Computed values

Tl2BaSn2Te4 (C2/m, monoclinic)
functional: r2SCAN+SOC
remark: doubtful
CBM effective mass: 0.25 mₑ

CaB2C2 (I4/mcm, tetragonal)
functional: AFQMC
cohesive energy: 6.159 eV per atom

NaInTe2 (I-42d, tetragonal)
functional: r2SCANh
calculated energy band gap: 2.29 eV

NbSe2 (R-3m, rhombohedral)
functional: optB88-vdW
mean atomic volume: 23.4 A^3/atom
observed: NbSe2 (P-6m2): volume 22.24 Å³/atom (diffraction)

Zn4Hg2Se4TeS (Cm, monoclinic)
functional: PBEsol
remark: without LO-TO splitting
highest phonon wavenumber at q = 0 (without LO–TO splitting): 266 cm⁻¹

Sr2CdB2O6 (C2/m, monoclinic)
functional: PBEsol
isotropic shear modulus μ (Hill approximation): 40.38 GPa
Hill Young's modulus EH: 107.0 GPa
Γ-point frequency of the computational cell's topmost phonon branch: 1254 cm⁻¹
Hill-averaged Poisson ratio: 0.325
polycrystalline P-wave velocity: 5.561 km s⁻¹
aggregate shear-wave velocity VS: 2.835 km s⁻¹

kesterite Ag2ZnSnTe4
functional: PBEsol
lowest optical-branch frequency at the BZ center (negative for an imaginary mode): 30.12 cm⁻¹

YSbO2S (P3m1)
functional: r2SCAN+rVV10
calculated smallest direct gap: 2.770 eV

CdGeN2 (R-3m, rhombohedral)
functional: HSE06
remark: doubtful
calculated smallest direct gap: 0.375 eV

NiPt2Au9 (C2/m, monoclinic), +3% biaxial strain parallel to (001), zero out-of-plane strain
functional: HSE06
DOS near EF (about ±0.4 eV): 0.375 states/eV per atom
E_strain: 30.09 meV per atom
average in-plane stress (σxx + σyy)/2 (tensile > 0): 8.721 GPa

In4B2N4AsP (Cm, monoclinic)
functional: HSE06
calculated energy band gap: 0.43 eV

LiScAuGa (F-43m, cubic)
functional: PBEsol
E_form: -0.68 eV per atom